Computed values

crystal  symmetry  system  observed  method  result
titanium dioxide(H)  -  -  TiO2 (anatase, I41/amd): smallest direct gap 3.5 eV  r²SCAN+U  computed minimum direct energy gap 3.20 eV
ZnSb2  #92  temperature: 300  -  Boltzmann equation in r²SCAN+rVV10  average κL at 300 K (BTE, r2SCAN) 6.29 W/m·K; lowest directional κL at 300 K (r2SCAN, phonon BTE) 5.07 W/m·K; r2SCAN Boltzmann-transport lattice thermal conductivity anisotropy (highest/lowest direction) at 300 K 1.36; mean relative phonon linewidth at 300 K (BTE, r2SCAN) 0.86 %; proportion of κL due to wave-like phonon tunnelling at 300 K (Boltzmann equation, r2SCAN) 1.64 %
Sc3TaS7  R-3  -  -  DFT (r2SCAN)  ρ 3.78 g/cm³; decomposition energy (negative if stable) 61 meV per atom; E_coh 5.47 eV atom⁻¹
Ti2TaB4  #44  -  -  DFT (r2SCAN)  formation energy per atom -1.00 eV atom⁻¹
WAs2Te2  R3m  -  -  r²SCAN+D4  formation energy per atom -0.05 eV atom⁻¹
AlB2-type TiB2  P6/mmm  -  density 4.4 g/cm³ (AlB2 type (C32), 288 K), cohesive energy 435 kcal/mol (298 K)  DFT (r2SCAN)  ρ 4.52 g/cm³; E_coh 6.80 eV atom⁻¹; density of states at the Fermi level 0.124 per eV per atom
Gd4Ti3O12  #2  (010) surface plane  -  DFT (r2SCAN)  valence band maximum below the vacuum level 5.59 eV
Na2CoF4  Pbam  (101) surface  -  DFT (r2SCAN)  surface energy per unit area 0.55 J/m^2
zinc oxide (ZnO)  #62  -  ZnO (P63mc): volume 11.90 Å³/atom (298 K, diffraction)  r²SCAN+rVV10  mean atomic volume 11.9 Å^3/atom
CuIn  #194  -  -  G₀W₀@r²SCAN  inelastic lifetime τ of 2 eV electrons in the G0W0 approximation 11.1 fs; electron inelastic mean free path λ at 2 eV in the G0W0 approximation 15.1 nm; electron inelastic mean free path λ at 5 eV in the G0W0 approximation 3.4 nm; G0W0 quasiparticle lifetime of holes 2 eV below the Fermi level 13.3 fs; G0W0 hole inelastic mean free path at 2 eV 8.8 nm
ordered Ga0.5Al0.5P  #115  -  -  DFT (r2SCAN)  ρ 3.23 g/cm³; decomposition energy (negative if stable) 4 meV per atom; E_coh 3.93 eV atom⁻¹
LiMg4Cd4  #164  -  -  DFT (r2SCAN)  mean atomic volume 20.6 Å^3/atom